r2SCAN+U gives BaMnO2 [P3121] a formation energy of -2.46 eV/atom.
the study of a defect (r2SCAN, against HSE06's band edges) gives O vacancy in orthorhombic SrSnO3 [Pnma] a defect's formation energy in mid-gap, under the growth that favours it of -0.19 eV.
r2SCAN+U gives ZnFe5O9 [P-1] a volume of 10.1 Å³/atom.
DFT-r2SCAN gives SrLaSnSbO7 [Imma] a formation energy of -2.59 eV/atom.
HSE06+D3 predicts that Zn3Ga8O3N8HF [Pmn21] has a formation energy of -0.98 eV/atom.
DFT-r2SCAN gives AgScTe2 [Fd-3m] a net magnetic moment of 0.00 μB/atom.
r2SCAN+U predicts that a neutral molybdenum monovacancy in Mo3(P2O7)2 [P-1] (Mo-rich) has a formation energy of 1.18 eV.
DFT-r2SCAN gives ThPdIn [P-62m] a shear modulus of 41 GPa and a Young's modulus of 108 GPa.
r2SCAN+rVV10 gives HgCd3Te4 [I-42m] a calculated band gap of 0.74 eV. Experimentally, Cd0.75Hg0.25Te (alloy, F-43m) has an optical gap of 1.15 eV (film, electrodeposited as x = 0.72, annealed at 300 C with Hg loss, optical absorption).
DFT-PBEsol predicts that the (0001) surface of MoIr5Pt3 [R-3m] has a surface energy of 1.65 J/m2.
DFT-r2SCAN predicts that lanthanum cobaltate [P63/mmc] (NSP calculation) has a formation energy of -2.52 eV/atom. As measured, LaCoO3 (R-3c) has a formation enthalpy of -1232 kJ/mol, or -2.554 eV/atom (powder, 298.15 K, acid solution calorimetry).
DFT-HSE06 predicts that CuAlO2 [I-4m2] has a volume of 12.6 Å³/atom. Experimentally, CuAlO2 (R-3m) has a volume of 10.04 Å³/atom (diffraction).
DFT-r2SCAN predicts that BaLa4Dy4Ru6 [P4/mmm] has a volume of 27.7 Å³/atom.
r2SCAN+rVV10 gives CdBe4Te5(100) [Imm2] an ionization energy of 5.55 eV.
an estimate of Ce³⁺'s light (PBEsol ΔSCF and a learned potential's force constants) gives CaGeN2 [I-42d] an estimated Stokes shift of Ce³⁺ of 0.18 eV and an estimated width of each of Ce³⁺'s two emission bands at 300 K of 171 meV.
DFT-r2SCAN predicts that Ti3Nb2Ru2(10-17) [R-3m] has a work function of 4.47 eV.